Computed values

GaGeSe (R-3m, no. 166)
functional: r2SCANh
net magnetization: 0.0 μB per atom

Nb3Te2 (I4/mmm)
functional: r2SCAN+rVV10
heat of formation: -0.4 eV/atom

PbYO (P4/nmm, no. 129), (102) surface plane
functional: r²SCAN
ΔE_ads of undissociated H2 at the r²SCAN level: -0.12 eV

Ti4Co3Ni9 (P-6m2, no. 187)
functional: r²SCAN
bulk modulus B: 207 GPa

Cu2BeGeTe4 (I-4), neutral Te vacancy, Te-rich
functional: HSE
formation energy E_f: 2.0 eV

Ti4Ta2Nb5 (P-1, no. 2), (023) surface plane
functional: r²SCAN
vacuum work function: 4.4 eV

CuRhSnS4 (P4_122, no. 91), (110) surface plane
functional: r²SCAN
surface formation energy: 0.8 J m-2

HfNb4Sb4 (I4/m)
functional: r²SCAN
net magnetization: 0.0 μB per atom

FeCo3B4 (Pm, no. 6)
functional: r²SCAN
elongation of the equilibrium crystal habit: 1.09
flatness of the Wulff construction: 1.11
surface area fraction of the dominant form on the equilibrium crystal shape: 34 %
surface energy weighted by Wulff facet area fractions: 2.51 J m-2
energy of formation for a particle 5 nanometres in size: -0.099 eV/atom
sphericity of the Wulff shape: 0.92

In2AsSe (P4/mmm, no. 123), (100) surface plane
functional: r²SCAN
vacuum work function: 4.2 eV

In2TeSe4 (I4/m, no. 87), substitutional Ru on the Te site
functional: r2SCAN+rVV10, against HSE06's band edges
donor energy level below the bottom of the conduction band: 1.65 eV
acceptor ionisation energy (E_A − E_V): 1.37 eV
distance of the deepest charge transition level from the closer band edge: 0.68 eV

LaNdSe3 (Pnma, no. 62)
functional: r2SCAN+rVV10
heat of formation: -2.3 eV/atom

Cr2TiSe4 (C2/m)
functional: r²SCAN
net magnetization: 1.1 μB per atom

H-type lanthanum pyrosilicate
functional: r2SCAN+U, at the ground state's structure
estimated E_C − E_5d(Ce³⁺): 1.02 eV

Ta11WSi24 (C2, no. 5)
functional: r²SCAN
heat of formation: -0.4 eV/atom

Ca24Ti3SnO32 (Pm-3m, no. 221), (100) surface plane
functional: r²SCAN
surface formation energy: 0.8 J m-2

PtTe (R-3m)
functional: rev-vdW-DF2
theoretical VBM–CBM gap: 0.0 eV
lab value: band gap = 0 eV (a metal, no gap)

Ga4SiO8 (C2/m), interstitial Cl
functional: the study of a defect (r2SCAN, against HSE06's band edges)
E_form (mid-gap Fermi level, growth conditions favoring the defect): 3.66 eV
formation energy of the interstitial with the Fermi level at midgap, referenced to the pure element: 2.46 eV

SrBiVO5 (Pbca, no. 61)
functional: r2SCAN+U
heat of formation: -2.5 eV/atom

Y2NiGaGe5 (Amm2, no. 38), (111) surface plane, NM calculation
functional: r²SCAN
surface formation energy: 1.1 J m-2

CoMo17N36 (R3m, no. 160)
functional: r²SCAN
heat of formation: -0.3 eV/atom

LaMn2B6 (Immm)
functional: r²SCAN
ρ: 5.99 g cm⁻³
formation energy with respect to competing phases: 30 meV per atom
cohesive energy (E_coh): 5.81 eV/atom
density of states at the Fermi energy: 0.25 per eV per atom

TiAl3-type Pd3Tl (I4/mmm, no. 139)
functional: r²SCAN
net magnetization: 0.0 μB per atom

MgSb4Te7 (P-3m1, no. 164)
functional: optB86b-vdW
heat of formation: -0.2 eV/atom